Computed values

Compound	Space group	System	Theory	Cell volume per atom [Å³ per atom]	experiment
MgO4SnZn2	C2/m	at a pressure of 4 GPa	PBE	11.7	-
S2Si	P21/c	-	PET-OMAD-S+D3(BJ) (machine-learned potential)	20.9	S2Si (I-42d): volume = 21.34 Å³/atom (diffraction)